DFT results

r2SCAN+rVV10 predicts that rhombohedral BiSb3Te6 (space group R3m, No. 160) has a mean atomic volume of 34 Å3/atom.

r2SCAN+rVV10 predicts that orthorhombic SrBeI4 (space group Pnma, No. 62) has a mean atomic volume of 38 Å3/atom.

r²SCAN predicts that Sr3WO6 (space group P21/c) has a mean atomic volume of 15 Å3/atom.

r²SCAN predicts that orthorhombic CuPS (space group Pnma, No. 62) has a mean atomic volume of 17 Å3/atom.

HSE06 predicts that orthorhombic Cu2OF2 (space group Fddd, No. 70) has a mean atomic volume of 16 Å3/atom.

r²SCAN predicts that orthorhombic LaPtSi2 (space group Cmcm, No. 63) has a mean atomic volume of 20 Å3/atom.

HSE06+D3 gives cubic ruthenium(VIII) oxide a mean atomic volume of 16 Å3/atom.

r2SCAN+U predicts that orthorhombic bismuth pyrotitanate (space group P212121, No. 19) has a mean atomic volume of 13 Å3/atom.

r²SCAN gives wadeite-type Tl2TiSi3O9 a mean atomic volume of 14 Å3/atom.

r²SCAN predicts that NaLa8LuSi6O26 (space group P3) has a mean atomic volume of 14 Å3/atom.

HSE06 gives orthorhombic bismuth(III) oxide (space group Iba2, No. 45) a mean atomic volume of 19 Å3/atom. In the lab, Bi2O3 (P-421c) shows a volume of 16.91 Å³/atom (diffraction).

r²SCAN gives BaSi2 (space group I41/amd) a mean atomic volume of 26 Å3/atom. As measured, BaSi2 (P-3m1) has a volume of 25.20 Å³/atom (diffraction).

r²SCAN gives NaMoO3 (space group P-1) a mean atomic volume of 13 Å3/atom.

r2SCAN+rVV10 predicts that Heusler ErPd2In has a mean atomic volume of 18 Å3/atom. Measurements on ErPd2In (Fm-3m) find a volume of 18.63 Å³/atom (diffraction).

HSE06 predicts that trigonal Al2OSe2 (space group P-3m1, No. 164) has a mean atomic volume of 24 Å3/atom.

r2SCAN+rVV10 predicts that cubic thallium bismuth telluride (space group Fd-3m, No. 227) has a mean atomic volume of 34 Å3/atom.

r²SCAN predicts that orthorhombic PrTiN2 (space group Pnma, No. 62) has a mean atomic volume of 13 Å3/atom.

r²SCAN predicts that TmTa5B12 (space group P6/mmm) has a mean atomic volume of 9 Å3/atom.

r²SCAN gives rhombohedral silver chromium thiophosphate (space group R3, No. 146) a mean atomic volume of 21 Å3/atom. As measured, AgCrP2S6 (P2/c) has a volume of 20.25 Å³/atom (293 K, diffraction).

r2SCAN+rVV10 predicts that NaGaBiSb3 (space group Pnma) has a mean atomic volume of 31 Å3/atom.

r2SCAN+U gives monoclinic Ni7O10 (space group P2/m, No. 10) a mean atomic volume of 10 Å3/atom.

r²SCAN gives SrCa2LaIr (space group C2/m) a mean atomic volume of 37 Å3/atom.

r²SCAN gives cubic BaCa2 (space group Fd-3m, No. 227) a mean atomic volume of 53 Å3/atom.

PBEsol gives tetragonal LaThSe2 (space group P4/mmm, No. 123) a mean atomic volume of 26 Å3/atom.